Calculated properties

BiAlO3 (Pmc21) | HSE | calculated Eg^dir: 3.61 eV
lithium tantalum niobium oxide Li2TaNbO4 (#187) | HSE | calculated Eg^dir: 2.24 eV
chalcopyrite copper indium telluride | HSE | calculated Eg^dir: 1.03 eV | calculated Eg^SOC: 0.78 eV | density ρ: 5.89 g cm⁻³ | ΔE vs. competing phases: -65 meV per atom [observed: band gap 0.98 eV, band gap 0.95 eV, density 6.1 g/cm³ (chalcopyrite)]
1T-Sc2CCl2 | r²SCAN | calculated Eg^dir: 1.46 eV
GaZn2Sr2LiN4 (#8) | HSE | calculated Eg^dir: 2.15 eV | calculated Eg^SOC: 2.15 eV
lithium thorium iodide Li2ThI6 (#162) | HSE | calculated Eg^dir: 3.94 eV | calculated Eg^SOC: 3.42 eV
CdF2·H2O (#4) | HSE | calculated Eg^dir: 5.85 eV | calculated Eg^SOC: 5.83 eV
V3Be3Li4O12Cl (#218) | r2SCANh | calculated Eg^dir: 5.07 eV | density ρ: 2.54 g cm⁻³ | ΔE vs. competing phases: -15 meV per atom